Computed values

K2Mg2AsSb in P4mm by GGA-PBEsol => volume 28.8 Å³ per atom
Cd₃ZnS₃Se in Pmm2 by LDA => volume 23.0 Å³ per atom
Pt₈Te₇Se in R3m by rev-vdW-DF2 => volume 22.8 Å³ per atom
CaBiS₂Br in C2/m by HSE => volume 27.8 Å³ per atom
W in Im-3m by PET-MAD-S 1.6 (machine-learned potential) => volume 15.9 Å³ per atom; vs expt.: volume = 15.85 Å³/atom (diffraction)
K₄AsP₃H₄ in P1 by GGA-PBEsol => volume 24.6 Å³ per atom
NiAs-type magnesium selenide by r²SCAN => volume 20.5 Å³ per atom
BaZn₂Al₂Ga₃ in Cm by GGA-PBEsol => volume 19.5 Å³ per atom
Ca₄Ag₂InGa in R-3m by r²SCAN => volume 25.7 Å³ per atom
tantalum monophosphide in I4₁md by GGA-PBEsol => volume 15.4 Å³ per atom
Hf₂Ta₄SiGe₃ in Amm2 by GGA-PBEsol => volume 16.6 Å³ per atom
InGa3Al4SbAs7 in P1 by PET-OMAD-S (machine-learned potential) => volume 24.2 Å³ per atom
CrTi2NbN4 in P2/m by r²SCAN => volume 9.7 Å³ per atom
Nb₄MnMo in P2/m by GGA-PBEsol => volume 15.9 Å³ per atom
ThCuPO in P4/nmm by r²SCAN => volume 15.7 Å³ per atom
Ca₂Cu₄SiAs₃ in P-4m2 by r²SCAN => volume 17.1 Å³ per atom
Sr₃PbZr₄Se₁₂ in Pm by r²SCAN => volume 26.4 Å³ per atom
Hf₂N₂Se in P6₃/mmc by r2SCAN+D3(BJ)-ATM => volume 14.8 Å³ per atom
Au2In2Bi in Cmc21 by GGA-PBEsol => volume 23.0 Å³ per atom
Ag₂Cu₂AlInGa₂Se₄Te₄ in C2 by GGA-PBEsol => volume 26.2 Å³ per atom
Hf₃Ir₃Co₃Al₂In in Imm2 by HISS => volume 15.4 Å³ per atom
Sr₂P in R-3m by PET-MAD-S 1.6 (machine-learned potential) => volume 41.7 Å³ per atom
Li₂SOH₂ in Pmn2₁ by r²SCAN => volume 10.9 Å³ per atom
europium(III) vanadate in I4₁/a by PET-OMat-S (machine-learned potential) => volume 13.1 Å³ per atom
In₂TeSe in R-3m by r²SCAN => volume 27.7 Å³ per atom
BaCo₆As₄ in I4/mmm by r²SCAN => volume 15.6 Å³ per atom
CaAu5Ge2 in Immm by GGA-PBEsol => volume 19.5 Å³ per atom
Zr₆FeCo₅ in Cmmm by EAM (force field) => volume 16.0 Å³ per atom
Ni₃InAl₂ in P4/mmm by PET-OMat-S (machine-learned potential) => volume 13.2 Å³ per atom
SrGeTeO₆ in P312 by MACE-MPA-0 (machine-learned potential) => volume 14.1 Å³ per atom; vs expt.: volume = 13.34 Å³/atom (diffraction)
LuScCu₂O₂SeS in Imm2 by GGA-PBEsol => volume 14.3 Å³ per atom
MgHgZnTe₃ in Imm2 by PET-OMat-S (machine-learned potential) => volume 33.5 Å³ per atom